Computed values

[DFT-PBEsol] Lu2AsBi (space group R-3m), +1.2% biaxial strain in the (0001) plane: lowest zone-center optical phonon frequency (negative if imaginary) = 86.05 1/cm
[PET-OMAD-S (machine-learned potential)] ordered In0.6Al0.4P0.8Sb0.2 (space group R3m, #160), (0001) biaxial strain, ε = +1.5%: lowest zone-center optical phonon frequency (negative if imaginary) = 31.73 1/cm
[DFT-PBEsol] Li2O (space group P42/mnm), -3.6% biaxial strain in the (110) plane, other dimensions held: lowest zone-center optical phonon frequency (negative if imaginary) = 113.3 1/cm, average high-frequency dielectric constant = 3.066, polarization-averaged long-wavelength refractive index = 1.751 [observed: unstrained Li2O (Fm-3m): electronic permittivity = 2.68 (infrared reflectivity), refractive index = 1.644 (at 589.3 nm, 293 K)]
[HISS] SrCoS2O8 (space group C2/m, #12): lowest zone-center optical phonon frequency (negative if imaginary) = -158.2 1/cm
[DFT-r2SCAN] ordered Ga0.5Al0.5P (space group C2/m, #12), at a pressure of 0.5 GPa: lowest zone-center optical phonon frequency (negative if imaginary) = 79.42 1/cm
[r2SCAN+D3(BJ)] LiLa2AuO2Te2 (space group P-4m2), +1.5% biaxial strain in the (001) plane: lowest zone-center optical phonon frequency (negative if imaginary) = 31.77 1/cm, average high-frequency dielectric constant = 7.694, polarization-averaged long-wavelength refractive index = 2.774
[DFT-r2SCAN] IrNiIn4 (space group P4/mmm, #123), lattice fixed to that of IrNiSn4: lowest zone-center optical phonon frequency (negative if imaginary) = 82.46 1/cm
[DFT-HSE06] CuCdInS3 (space group Cm, #8): lowest zone-center optical phonon frequency (negative if imaginary) = 57.87 1/cm
[HISS] Co2PtNi (space group I4/mmm, #139): lowest zone-center optical phonon frequency (negative if imaginary) = 134.3 1/cm
[DFT-r2SCAN] ordered Mg0.5Cd0.5PtIn (space group P-4m2, #115), (001) biaxial strain, ε = +2%: lowest zone-center optical phonon frequency (negative if imaginary) = 71.49 1/cm
[HISS] K2Li2SeTe (space group P4mm), +2.4% uniaxial strain along [110], other dimensions held: lowest zone-center optical phonon frequency (negative if imaginary) = 78.38 1/cm
[PET-MAD-S 1.6 (machine-learned potential)] La2Zr2O5Te2 (space group I4/mmm, #139), at a pressure of 6 GPa: lowest zone-center optical phonon frequency (negative if imaginary) = 43.65 1/cm
[r2SCAN+D3(BJ)] CsMg4PAs2 (space group P4/mmm, #123), at a pressure of 4.5 GPa: lowest zone-center optical phonon frequency (negative if imaginary) = 71.54 1/cm
[DFT-r2SCAN] MnOsAl (space group P4/nmm, #129), [100] axis strained uniaxially by +1%: lowest zone-center optical phonon frequency (negative if imaginary) = 129.9 1/cm
[r2SCAN+D3(BJ)] gamma-InSe: lowest zone-center optical phonon frequency (negative if imaginary) = 40.50 1/cm, average κL at 300 K = 8.787 W m-1 K-1, lattice thermal conductivity perpendicular to the c axis at 300 K = 12.37 W m-1 K-1, lattice contribution to the c-axis thermal conductivity at 300 K = 1.622 W m-1 K-1, direction-averaged lattice contribution to the thermal conductivity at 300 K with every element isotopically pure = 8.970 W m-1 K-1 [observed: thermal conductivity = 1.74 W/(m K) (γ, along c), thermal conductivity = 8.5 W/(m K) (in the basal plane, 295 K, beam-offset time-domain thermoreflectance), thermal conductivity = 0.76 W/(m K) (γ, along c)]
[BEEF-vdW] ordered Hg0.25Cd0.75O (space group Pmmm, #47), [010] axis strained uniaxially by +1.5%: lowest zone-center optical phonon frequency (negative if imaginary) = 70.04 1/cm
[DFT-r2SCAN] Pb2Sb2O4BrCl (space group Amm2), +0.8% uniaxial strain along [001]: lowest zone-center optical phonon frequency (negative if imaginary) = 56.30 1/cm, average high-frequency dielectric constant = 5.330, polarization-averaged long-wavelength refractive index = 2.309
[DFT-HSE06] RbCdSbBr3Cl3 (space group P1, #1): lowest zone-center optical phonon frequency (negative if imaginary) = 23.90 1/cm
[PBE0-1/3] ordered ZnS0.5Te0.5 (space group P3m1, #156): lowest zone-center optical phonon frequency (negative if imaginary) = 37.73 1/cm
[DFT-r2SCAN] In5AlAs2Sb4 (space group P3m1, #156), (0001) biaxial strain, ε = -1%: lowest zone-center optical phonon frequency (negative if imaginary) = 24.50 1/cm
[DFT-PBEsol] ordered Zn0.25Cd0.75S0.5Te0.5 (space group Cm, #8): lowest zone-center optical phonon frequency (negative if imaginary) = 29.06 1/cm
[DFT-r2SCAN] CsKHgF6 (space group P3m1, #156), lattice fixed to that of CsRbHgF6: lowest zone-center optical phonon frequency (negative if imaginary) = -115.2 1/cm
[SevenNet-0 (machine-learned potential)] Y2PtTe (space group R-3m, #166): lowest zone-center optical phonon frequency (negative if imaginary) = 79.85 1/cm
[DFT-PBEsol] Sr2TaNbO7 (space group Cm, #8), (001) biaxial strain, ε = -4.5%: lowest zone-center optical phonon frequency (negative if imaginary) = 48.85 1/cm, average high-frequency dielectric constant = 3.454, polarization-averaged long-wavelength refractive index = 1.858